DFT results

When KLiBi$_2$O$_6$ in R32, #155 is calculated with MACE-MPA-0 (machine-learned potential) (remark: without LO-TO splitting), the ω$_{max}$(Γ) is 644 1/cm.

We ran vdW-DF-cx on ordered Mg$_{0.25}$Zn$_{0.75}$O in Amm2, #38 (-0.8% uniaxial strain along [010]) and found that its mean atomic volume is 12.0 A^3/atom.

In the lab, NiSb (P63/mmc) shows a formation enthalpy of -65.3 kJ/mol. We ran DFT-PBEsol on breithauptite (NiSb) in P63/mmc and found that its E$_{form}$ is -0.32 eV/atom.

When ZrPtS$_4$ in P3m1, #156 is calculated with MACE-MPA-0+D3(BJ) (machine-learned potential), the E$_{form}$ is -1.02 eV/atom.

We ran DFT-PBEsol on sodium lanthanum titanate (NaLaTi$_2$O$_6$) in P4/mmm, #123 (+1.2% uniaxial strain along [010]) and found that its strain energy is 1.216 meV per atom and its stress along the uniaxial loading direction (positive for tension) is 3.030 GPa.

Experimentally, MoN (phase not stated) has a band gap of 0 eV (a metal, no gap). We ran DFT-PBEsol on δ1-molybdenum mononitride and found that its computed electronic band gap is 0.00 eV.

We ran DFT-PBE on ScFe$_3$Mn$_3$Sn$_6$ in P6mm, #183 (+1.5% biaxial strain in the (0001) plane) and found that its unit cell dimension a is 5.487 Å, its c is 8.896 Å, its volumetric mass density is 7.799 g/cc, its nearest-neighbor distance averaged over all atoms is 2.751 Å, its d$_{min}$(Sn–first shell) is 2.706 Å and its longest Sn–X distance (X = first-shell neighbor) is 3.020 Å.

When Cu$_3$In$_3$Sn$_2$ in P4mm, #99 is calculated with PET-OMAD-S (machine-learned potential) (remark: without LO-TO splitting), the ω$_{max}$(Γ) is 131 1/cm.

When unstrained Sn (I4/mmm) is measured, the volume is 29.51 Å³/atom (diffraction). We ran GFN1-xTB (tight binding) on body-centered tetragonal elemental tin in I4/mmm, #139 (-2.4% biaxial strain in the (110) plane) (remark: doubtful: it relaxed to a cell whose proportions differ from the given one's by over 8%) and found that its mean atomic volume is 19.8 A^3/atom.

When Ni$_4$Ta$_4$Ge$_7$ in I4/mmm, #139 is calculated with DFT-PBE, the computed k-mesh bandgap (can be wider than the actual bandgap, values under 0.1 eV given as 0) is 0.00 eV.

We ran DFT-PBE on SnSi5C6 in P3m1 and found that its conduction-band effective mass is 0.42 m_e.

When CuSn$_3$O$_4$ in P4mm, #99 (+3% biaxial strain in the (001) plane, other dimensions held) is calculated with r²SCAN+rVV10, the nearest-neighbor distance averaged over all atoms is 2.150 Å, the d$_{min}$(Cu–first shell) is 1.980 Å and the longest Cu–X distance (X = first-shell neighbor) is 1.980 Å.